Crystal & Space group & Case & Theory & Mean atomic volume [Å3/atom] & measured \\
\hline
CrB-type VB & Cmcm & +2.4% biaxial strain in the (100) plane & HSE06 hybrid DFT & 9.1 & unstrained VB (Cmcm): volume 9.16 Å³/atom (295 K, diffraction) \\
SrMg & Pm-3m & - & r²SCAN+D3(BJ)+SOC & 36.1 & - \\